Computed values

As measured, PuSi (Pnma) has a volume of 21.85 Å³/atom (diffraction). According to DFT-r2SCAN, PuSi (plutonium monosilicide) (No. 216) (remark: not the ground state) has a V/N of 33.3 A^3/atom.
At the DFT-HSE06 level, Co3Pd5 (No. 123) (+3% biaxial strain in the (001) plane) shows a total magnetic moment per atom of 1.01 Bohr magnetons per atom.
At the mBEEF level, Hf8In (I4/mmm) (on the lattice of Ti8In) shows a D(E) averaged from about 0.2 eV below to about 0.2 eV above E_F of 0.801 states/eV per atom.
According to DFT-PBEsol, V4CrMn (No. 123) (-1.2% biaxial strain in the (100) plane) has a V/N of 12.0 A^3/atom.
At the rMS-RPBEl level, InAl3STe5 (Cm) (at 3 GPa) shows a computed energy gap of 0.65 eV.
At the optB88-vdW level, Pb2GeMgTe4 (No. 65) (at 2 GPa) shows a computed energy gap of 0.00 eV.
At the DFT-r2SCAN level, KInS2 (C2) shows a hole conductivity effective mass (directional harmonic mean) of 0.938 m0.
According to DFT-r2SCAN, MnGe4S5 (No. 79) (no spin) has a computed energy gap of 0.00 eV.
According to LAK, ordered Ni3Si0.5Ge0.5 (No. 123) (+2% uniaxial strain along [100]) has a computed energy gap of 0.00 eV.
At the DFT-HSE06 level, MgCdC2N4 (No. 166) shows a computed lowest direct bandgap of 4.436 eV and a hole conductivity effective mass (directional harmonic mean) of 1.137 m0.
At the DFT-r2SCAN level, OsP (No. 62) shows a V/N of 14.2 A^3/atom.
At the DFT-PBEsol level, Hf10PdPt (C2/m) shows a D(E) averaged from about 0.4 eV below to about 0.4 eV above E_F of 1.071 states/eV per atom.
According to DFT-r2SCAN, TaPt6Pb (Cmmm) (Cmmm order) has a V/N of 16.4 A^3/atom.
According to PET-MAD-S 1.6 (machine-learned potential), TaSiC2 (No. 156) (+1.6% biaxial strain in the (0001) plane) has a strain-induced change in total energy of 5.589 meV/atom and an average in-plane stress (σ_xx + σ_yy)/2 (tensile > 0) of 4.496 GPa.
According to QSGW, Ba2SnTiO6 (No. 225) (-4.5% uniaxial strain along [110]) has a computed lowest direct bandgap of 5.755 eV.
According to r²SCAN+D3(BJ), Hf2NbS5Te (Cm) has a density of 5.991 g/cm3, a mean NN distance of 2.535 Å, a lattice parameter a of 18.65 Å, a b of 3.570 Å, a cell parameter along the c axis of 6.143 Å and a β (conventional cell) of 90.57 °.
According to PBE0, Cd2Zn2S3Te (R3m) has a computed energy gap of 1.19 eV.
According to DFT-HSE06, Pb4S2SeTe (R3m) has a computed lowest direct bandgap of 0.932 eV.
According to MACE-MPA-0 (machine-learned potential), HfReIr2Co2Al2 (No. 115) has a V/N of 14.2 A^3/atom.
At the HSEsol level, AuCuO (P21/m) (-1% biaxial strain in the (100) plane) shows a computed energy gap of 1.42 eV.
According to HSEsol, Ni2MoS2Se4 (No. 156) has a computed energy gap of 0.00 eV.
At the B3PW91 level, Cu2CdSiTe4 (No. 42) shows a median energy of optical excitations of 4.816 eV.
At the optPBE-vdW level, AgSe2O5 (No. 15) (-4.5% biaxial strain in the (001) plane) shows a strain-induced change in total energy of 10.89 meV/atom and an average in-plane stress (σ_xx + σ_yy)/2 (tensile > 0) of -2.137 GPa.
At the DFT-r2SCAN level, Cs2SrSnGeTe4 (No. 8) (on the lattice of Cs2SrSnGeSe4) shows a computed lowest direct bandgap of 1.212 eV.
According to rVV10, C5H5Cl3Ti (P21/m) (at 1.5 GPa) (remark: doubtful: the cell may not be fully relaxed) has a conduction-band effective mass of 3.73 m0.
At the DFT-HSE06 level, GeCl2F (No. 139) shows a density of 2.767 g/cm3, a mean NN distance of 2.104 Å, a lattice parameter a of 6.968 Å, a cell parameter along the c axis of 8.035 Å and a mean distance between the germanium site and the 2 closest atoms of 2.009 Å.
According to DFT-r2SCAN, WRe4Al (No. 216) has an incompressibility of 296 GPa.
According to PET-MAD-S 1.6 (machine-learned potential), BaSrSn2Se4 (P2/m) (remark: without LO-TO splitting) has a maximum zone-center phonon frequency (no LO-TO splitting) of 148 cm⁻¹.
At the rev-vdW-DF2 level, AlSCl (No. 160) (+1.6% uniaxial strain along [11-20], other dimensions held) shows a median energy of optical excitations of 7.551 eV, a strain-induced change in total energy of 1.485 meV/atom and a uniaxial tensile stress (negative in compression) of 1.388 GPa.
According to MACE-MPA-0 (machine-learned potential), Co3Al2 (No. 166) has an enthalpy of formation of -0.24 eV/atom.
At the optPBE-vdW level, RhCu (No. 141) shows a wavenumber of the lowest-lying optical phonon at the Brillouin zone centre (negative if imaginary) of 148.8 cm⁻¹.
At the DFT-HSE06 level, La5ScAs6 (C2/m) (on the lattice of La5ScSb6) shows a computed lowest direct bandgap of 0.979 eV.